Computed values

BiTa2K3O9 [P-3m1, #164] (biaxially strained by +1.5% in the (0001) plane) was studied in HISS, where its volume equals 13 Å³ per atom.

Within HSE06, YNa2CsCl6 [R3, #146] is found to have a volume of 30 Å³ per atom.

Within HSE06, TiAlN2 [I41/amd] is found to have a volume of 9 Å³ per atom.

Within PET-MAD-S 1.6 (machine-learned potential), ordered InAs0.8Sb0.2 [R3m, #160] (+0.75% [11-20] uniaxial strain) is found to have a volume of 30 Å³ per atom.

Within r²SCAN, Au2CaSi2 [I4/mmm, #139] is found to have a volume of 19 Å³ per atom. In experiments on it, the volume is 18.70 Å³/atom (diffraction).

Within rSCAN, Cu3RbSSe [P3m1, #156] is found to have a volume of 26 Å³ per atom.

ordered Ba0.75Sr0.25Mg [Im-3m, #229] was studied in PET-OMAD-S (machine-learned potential), where its volume equals 38 Å³ per atom.

Within PET-MAD-S 1.6 (machine-learned potential), SnGe9Si2 [P3m1, #156] is found to have a volume of 23 Å³ per atom.

Within r²SCAN, Ba2SnO4 [P21/m] is found to have a volume of 20 Å³ per atom. As measured, Ba2SnO4 (I4/mmm) has a volume of 16.17 Å³/atom (diffraction).

Within PBEsol, Ta3HfC2As2 [P3m1, #156] is found to have a volume of 14 Å³ per atom.

Al6AgCa [P4/mmm, #123] was studied in r2SCAN+SOC, where its volume equals 20 Å³ per atom.

Within PBEsol, GeSiC [P3m1, #156] (at 1.5 gigapascals) is found to have a volume of 14 Å³ per atom.

Within AM05, dilithium cyanamide (Li2CN2) [I4/mmm, #139] is found to have a volume of 12 Å³ per atom. Measurements on it find a volume of 11.78 Å³/atom (diffraction).

Within MS0, NbGeAs [P4/nmm, #129] is found to have a volume of 17 Å³ per atom.

Within bond-order (force field), CdZnTe2 [Pmm2] (-1% biaxial strain in the (001) plane) is found to have a volume of 30 Å³ per atom.

CrB-type tantalum monoboride (biaxially strained by +1.6% in the (001) plane) was studied in PBEsol, where its volume equals 11 Å³ per atom. In experiments on unstrained TaB (Cmcm), the volume is 11.21 Å³/atom (diffraction).

Within PBEsol, Mg3N2 [R-3c] is found to have a volume of 12 Å³ per atom.

Within PBEsol, Mn2Sr2OTe2F2 [I4/mmm, #139] is found to have a volume of 19 Å³ per atom.

Within r2SCAN+SOC, PbMg2Se4 [I-42m, #121] is found to have a volume of 29 Å³ per atom.

Within HSEsol, CrAu5 [Cmmm] (-1.5% biaxial strain in the (001) plane) is found to have a volume of 17 Å³ per atom.

Within SCAN, BiSn2SbSe5 [Cm, #8] is found to have a volume of 29 Å³ per atom.

Within HSE12s, AgAuSn8 [C222] is found to have a volume of 26 Å³ per atom.

ordered Sn0.25Si0.25Ge0.5 [P-4m2, #115] was studied in PET-OMAD-S (machine-learned potential), where its volume equals 25 Å³ per atom.

Ni2YLa [Pm, #6] was studied in HSEsol, where its volume equals 21 Å³ per atom.